Calculated properties

At the DFT (r2SCAN) level, Bi4AsO4Br (space group C2/m) shows a theoretical lowest direct band-gap energy E$_{dir}$ of 0.562 eV.

According to GW (G0W0@PBEsol), ordered ZnSn$_{0.5}$Si$_{0.5}$O$_{3}$ (space group No. 146) has a theoretical lowest direct band-gap energy E$_{dir}$ of 4.328 eV.

At the DFT (LDA) level, Tl3AsS3 (space group R3m) (+1% biaxial strain in the (11-20) plane) shows a theoretical lowest direct band-gap energy E$_{dir}$ of 0.714 eV.

At the PBE0@PBE level, a sheet of Sb2Ge3O9 (+1% uniaxial strain in its plane, at right angles to a shortest lattice vector) shows a theoretical lowest direct band-gap energy E$_{dir}$ of 6.379 eV.

At the DFT-PBEsol level, ordered Hf$_{0.25}$Zr$_{0.5}$Ti$_{0.25}$O$_{2}$ (space group No. 38) shows a theoretical lowest direct band-gap energy E$_{dir}$ of 2.857 eV.

At the hybrid DFT (HSE06) level, Na$_{2}$TiCl$_{6}$ (space group No. 225) shows a theoretical lowest direct band-gap energy E$_{dir}$ of 3.361 eV.

At the RPBE level, PbCaHf$_{2}$O$_{6}$ (space group No. 123) (at p = 1.5 GPa) shows a theoretical lowest direct band-gap energy E$_{dir}$ of 3.625 eV.

At the hybrid DFT (HSE06) level, cubic RbCdF$_{3}$ (space group No. 221) shows a theoretical lowest direct band-gap energy E$_{dir}$ of 6.985 eV.

According to DFT-PBE, ordered Sn$_{0.125}$Si$_{0.875}$C (space group No. 160) (+0.5% (0001) biaxial strain) has a theoretical lowest direct band-gap energy E$_{dir}$ of 2.084 eV.

According to PBE+D3, hexagonal CdTe has a theoretical lowest direct band-gap energy E$_{dir}$ of 0.821 eV. In experiments on CdTe (P63mc), the band gap is 1.47 eV (film, UV-Vis absorption).

At the GW (G0W0@PBE) level, Mg$_{2}$ZnO$_{3}$ (space group No. 164) (uniaxially strained by -1.6% along [0001]) shows a theoretical lowest direct band-gap energy E$_{dir}$ of 5.450 eV.

At the DFT-PBE level, Sc3InAlN5 (space group R3m) shows a theoretical lowest direct band-gap energy E$_{dir}$ of 1.680 eV.

At the rev-vdW-DF2 level, SnBr$_{4}$ (space group No. 14) (at p = 6 GPa) shows a theoretical lowest direct band-gap energy E$_{dir}$ of 1.678 eV.

According to SCAN, LuOCl (space group No. 129) (keeping the LaOCl lattice) has a theoretical lowest direct band-gap energy E$_{dir}$ of 4.619 eV.

At the DFT-PBE level, InAl$_{2}$P$_{3}$ (space group No. 156) (keeping the InAl$_{2}$As$_{3}$ lattice) shows a theoretical lowest direct band-gap energy E$_{dir}$ of 1.050 eV.

At the HSE06@PBE level, ordered Ge$_{0.5}$Si$_{0.5}$O$_{2}$ (space group No. 12) shows a theoretical lowest direct band-gap energy E$_{dir}$ of 4.951 eV.

According to RPBE+D3, B1 AgCl has a theoretical lowest direct band-gap energy E$_{dir}$ of 3.020 eV. When it is measured, the smallest direct gap is 5.15 eV (single crystal, direct transition at zone centre).

At the HSEsol level, ordered W$_{0.5}$Mo$_{0.5}$S$_{0.5}$Te$_{1.5}$ (space group No. 156) (remark: doubtful: the step to a band edge, which was taken from another method's bands, may not hold here) shows a theoretical lowest direct band-gap energy E$_{dir}$ of 0.568 eV.

At the GLLB-SC level, Si$_{2}$GeO$_{6}$ (space group No. 5) shows a theoretical lowest direct band-gap energy E$_{dir}$ of 8.351 eV.

According to HSE06@PBE, CuAu-ordered GaP$_{0.5}$As$_{0.5}$ (uniaxially strained by -0.5% along [001]) has a theoretical lowest direct band-gap energy E$_{dir}$ of 1.923 eV. Experimentally, GaP0.5As0.5 (alloy, F-43m) has a smallest direct gap of 2.04 eV (polycrystal, 1e+17 carriers per cm³, 300 K, electroreflectance).

According to GW (G0W0@PBE), cubic CdF$_{2}$ has a theoretical lowest direct band-gap energy E$_{dir}$ of 5.934 eV. Experimentally, it has a smallest direct gap of 8.4 eV.

According to GLLB-SC, ordered Sn$_{0.75}$Si$_{0.25}$O$_{2}$ (space group No. 65) (uniaxially strained by +3% along [001]) has a theoretical lowest direct band-gap energy E$_{dir}$ of 2.729 eV.

According to HSE06@PBE, Ba$_{4}$PdO$_{6}$ (space group No. 167) has a theoretical lowest direct band-gap energy E$_{dir}$ of 2.826 eV.

At the HSE06@PBE level, BeZnSnGeP4 (space group I-4) (+1.5% shear strain between [001] and [110]) shows a theoretical lowest direct band-gap energy E$_{dir}$ of 1.850 eV.

According to hybrid DFT (HSE06), zincblende ScN has a theoretical lowest direct band-gap energy E$_{dir}$ of 3.658 eV. Experiment gives ScN (rock-salt, Fm-3m) a smallest direct gap of 2.1 eV.

At the GW (G0W0@LDA) level, cubic ZnS shows a theoretical lowest direct band-gap energy E$_{dir}$ of 3.192 eV. Measurements on ZnS (F-43m) find a band gap of 3.54 eV (zincblende, 300 K, direct).

At the DFT (r2SCAN) level, Cs2TaNbO6 (space group #25) (-3.6% equibiaxial strain in (001)) shows a theoretical lowest direct band-gap energy E$_{dir}$ of 2.822 eV.

According to DFT (LDA), CdZn$_{5}$O$_{6}$ (space group No. 8) (uniaxially strained by -0.8% along [001]) has a theoretical lowest direct band-gap energy E$_{dir}$ of 0.585 eV.

According to DFT-PBEsol, Nowotny–Juza LiZnP (-1% (001) biaxial strain) has a theoretical lowest direct band-gap energy E$_{dir}$ of 1.689 eV.

According to HSE06@PBE, β-InSe (-0.8% (0001) biaxial strain) has a theoretical lowest direct band-gap energy E$_{dir}$ of 1.134 eV. Measurements on unstrained InSe (P63/mmc) find a band gap of 1.28 eV.

According to PBE0@PBE, rock-salt SrTe (space group Fm-3m) (+2% uniaxial strain along [111]) has a theoretical lowest direct band-gap energy E$_{dir}$ of 3.989 eV. Experiment gives unstrained SrTe (Fm-3m) a smallest direct gap of 3.6 eV (optical spectroscopy).

At the HSE06@PBE level, NaAgTaNbO6 (space group R3) shows a theoretical lowest direct band-gap energy E$_{dir}$ of 4.849 eV.